Computed values

MgAs2 (I4122)
functional: rSCAN
volume: 24.1 Å³ per atom

GaAlAsSb (Pmc21), +1% biaxial strain in the (100) plane
functional: LDA
volume: 25.7 Å³ per atom

CdSnO3 (P21/m), -0.75% uniaxial strain along [010]
functional: r2SCAN-L
volume: 15.2 Å³ per atom

HfSiO4 (I41/amd), at 20 GPa
functional: WC
volume: 10.0 Å³ per atom
measured: HfSiO4 (I41/amd) at ambient pressure: volume = 10.73 Å³/atom (diffraction)

Rb2PdF2I2 (Pmm2)
functional: r2SCAN
volume: 31.4 Å³ per atom

Ta2Nb2Pt (Cm)
functional: LDA
volume: 16.7 Å³ per atom

RbKAgRhH6 (P3m1)
functional: rev-vdW-DF2
volume: 15.6 Å³ per atom

Pt2ZnAl (P4/mmm)
functional: HSE06
volume: 14.3 Å³ per atom

zinc-blende AlAs (F-43m)
functional: r2SCAN
volume: 22.9 Å³ per atom
measured: volume = 22.67 Å³/atom (diffraction)

ZrW2AlC2 (P63/mmc)
functional: PET-OMAD-S (machine-learned potential)
volume: 12.8 Å³ per atom

CaMg2Sb2 (P-3m1), +1% biaxial strain in the (0001) plane
functional: PBEsol
volume: 28.2 Å³ per atom
measured: unstrained CaMg2Sb2 (P-3m1): volume = 28.51 Å³/atom (diffraction)

EuPtSn2Si (I4mm)
functional: PET-OMat-S (machine-learned potential)
volume: 23.3 Å³ per atom

BaSiS3 (C2/m)
functional: MS-PBEl
volume: 26.8 Å³ per atom

HgMg4SSe4 (R3m)
functional: HSE12s
volume: 26.1 Å³ per atom

MgBeZnTe3 (Imm2)
functional: r2SCAN
volume: 28.1 Å³ per atom

cubic Pt3Al, +1.6% biaxial strain in the (110) plane
functional: r2SCAN+SOC
volume: 15.0 Å³ per atom

SrZrP2O8 (C2/m)
functional: MACE-MPA-0 (machine-learned potential)
volume: 14.7 Å³ per atom

Ga2AlAsTe3 (Cm)
functional: PET-OMAD-S (machine-learned potential)
volume: 28.1 Å³ per atom

NaRhTe2 (P-3m1)
functional: PBEsol
volume: 24.8 Å³ per atom

AsN (Cm)
functional: rev-vdW-DF2
volume: 24.0 Å³ per atom

Ga4NAs2Sb (I-42m)
functional: HSE06
volume: 20.5 Å³ per atom

NaFeO3 (R-3)
functional: PBEsol
volume: 10.9 Å³ per atom

Ta2MoN3 (R32)
functional: r2SCAN-L
volume: 10.7 Å³ per atom

HfPt4Se9Te (P3m1)
functional: r2SCAN+rVV10+SOC
volume: 22.5 Å³ per atom